monoclinic Na2Er2O(BO3)2 [P21/c] | r2SCAN meta-GGA | root-mean-square displacement of boron atoms along a at 298 K: 0.072 Å | root mean square displacement (RMSD) of B along the crystallographic b axis at 298 K: 0.075 Å | root-mean-square displacement of boron along the c axis at 298 K: 0.075 Å | root-mean-square displacement of oxygen atoms along a at 298 K: 0.081 Å | root mean square displacement (RMSD) of O along the crystallographic b axis at 298 K: 0.093 Å | root-mean-square displacement of oxygen along the c axis at 298 K: 0.088 Å
Nd4O4Se3 [Amm2], at 600 K | r2SCAN meta-GGA | phonon frequency at 50% of cumulative κ_lat (grain size 100 nm): 67 cm⁻¹ | phonon frequency at 90% of cumulative κ_lat (grain size 100 nm): 361 cm⁻¹
orthorhombic Ba3SrSn4O12 [Pmmm] | r2SCAN meta-GGA | Fröhlich polaron constant α of conduction electrons: 1.45 | electron polaron binding energy: 79 meV | electron polaron mass: 0.27 m_e | hole Fröhlich parameter αh: 4.39 | E_bind of the hole polaron: 249 meV | mean polar LO phonon energy: 53 meV
monoclinic FePSe [P21/c], p-type transport | r2SCAN + spin-orbit coupling (remark: The undoped crystal's own electrons and holes change the coefficient by 10 μV/K or more up to 10¹⁹ per cm³ at 900 K, and the second set's often at heavier doping and lower temperature too. Those values, of which some even have their sign reversed, hang on the gap, and on giving electrons and holes the same relaxation time. r2SCAN usually makes a gap too narrow) | thermoelectric power at 600 K and a carrier density of 1e+18 cm⁻³: 843 μV/K | thermoelectric power at 600 K and a carrier density of 1e+19 cm⁻³: 646 μV/K | thermoelectric power at 600 K and a carrier density of 1e+20 cm⁻³: 447 μV/K | thermoelectric power at 600 K and a carrier density of 1e+21 cm⁻³: 249 μV/K
X2-Y2SiO5 [C2/c] | r2SCAN meta-GGA | electronic contribution to the dielectric constant: 3.30 | ionic dielectric constant: 7.69 | refractive index n: 1.82 | linear birefringence: 0.027 | normal-incidence reflectivity from ε∞: 0.084 | clamped-ion polarisability: 11.1 Å³ per formula unit; vs experiment: electronic permittivity 3.11 (least principal value, infrared generalized ellipsometry), refractive index 1.8 (at 420 nm, at emission peak wavelength)
Ba2NiZrS5 [Cmc21] | r2SCAN+rVV10 | F_vib(50 K): 33 meV per atom | F_vib(100 K): 29 meV per atom | F_vib(200 K): 10 meV per atom | F_vib(298 K): -20 meV per atom | F_vib(600 K): -153 meV per atom | F_vib(1000 K): -389 meV per atom
matlockite-type lanthanum oxide chloride | r2SCAN meta-GGA | Fröhlich polaron constant α of conduction electrons: 2.86 | electron polaron binding energy: 137 meV | electron polaron mass: 1.5 m_e | mean polar LO phonon energy: 46 meV
O3-NaScO2, CB electrons | HSE06 + spin-orbit coupling | thermoelectric power at 600 K and a carrier density of 1e+18 cm⁻³: -704 μV/K | thermoelectric power at 600 K and a carrier density of 1e+19 cm⁻³: -506 μV/K | thermoelectric power at 600 K and a carrier density of 1e+20 cm⁻³: -310 μV/K | thermoelectric power at 600 K and a carrier density of 1e+21 cm⁻³: -135 μV/K
rorisite (calcium chlorofluoride) | r2SCAN meta-GGA | first moment of the normalized calcium partial phonon density of states: 193 cm⁻¹ | first moment of the normalized chlorine partial phonon density of states: 164 cm⁻¹ | first moment of the normalized fluorine partial phonon density of states: 279 cm⁻¹
orthorhombic GaRhSe3 [Pnma], at a temperature of 300 K | r2SCAN+rVV10 | phonon frequency at 50% of cumulative κ_lat (grain size 100 nm): 63 cm⁻¹ | phonon frequency at 90% of cumulative κ_lat (grain size 100 nm): 107 cm⁻¹
rhombohedral CdGa4Sb4S [R3m], p-type transport | HSE06 + spin-orbit coupling | thermoelectric power at 300 K and a carrier density of 1e+18 cm⁻³: 311 μV/K | thermoelectric power at 300 K and a carrier density of 1e+19 cm⁻³: 128 μV/K | thermoelectric power at 300 K and a carrier density of 1e+20 cm⁻³: 33 μV/K
monoclinic AgB4O6F [C2] | r2SCAN+rVV10 (remark: without LO-TO splitting) | top zone-centre optical mode: 1477 cm⁻¹
monoclinic CrRhBr6 [C2] | r2SCAN+U+rVV10 (remark: without LO-TO splitting) | top zone-centre optical mode: 285 cm⁻¹
cubic dipotassium hexabromoplatinate [Fm-3m], p-type transport | r2SCAN + spin-orbit coupling (remark: The undoped crystal's own electrons and holes change the coefficient by 10 μV/K or more up to 10¹⁸ per cm³ at 900 K, and the second set's often at heavier doping and lower temperature too. Those values hang on the gap, and on giving electrons and holes the same relaxation time. r2SCAN usually makes a gap too narrow. HSE06 gives these bands a gap of 1.94 eV) | thermoelectric power at 900 K and a carrier density of 1e+18 cm⁻³: 599 μV/K | thermoelectric power at 900 K and a carrier density of 1e+19 cm⁻³: 608 μV/K | thermoelectric power at 900 K and a carrier density of 1e+20 cm⁻³: 413 μV/K | thermoelectric power at 900 K and a carrier density of 1e+21 cm⁻³: 220 μV/K
orthorhombic Nd3FeO6 [Cmc21] | HSE06 hybrid DFT | electronic contribution to the dielectric constant: 4.02 | refractive index n: 2.01 | linear birefringence: 0.040 | normal-incidence reflectivity from ε∞: 0.112 | clamped-ion polarisability: 18.0 Å³ per formula unit
trigonal WMo3Se4S4 [P3m1], CB electrons | r2SCAN + spin-orbit coupling (remark: The undoped crystal's own electrons and holes change the coefficient by 10 μV/K or more up to 10¹⁸ per cm³ at 600 K and up to 10¹⁹ at 900 K, and the second set's often at heavier doping and lower temperature too. Those values hang on the gap, and on giving electrons and holes the same relaxation time. r2SCAN usually makes a gap too narrow. HSE06 gives these bands a gap of 0.90 eV) | thermoelectric power at 600 K and a carrier density of 1e+18 cm⁻³: -498 μV/K | thermoelectric power at 600 K and a carrier density of 1e+19 cm⁻³: -338 μV/K | thermoelectric power at 600 K and a carrier density of 1e+20 cm⁻³: -146 μV/K | thermoelectric power at 600 K and a carrier density of 1e+21 cm⁻³: -69 μV/K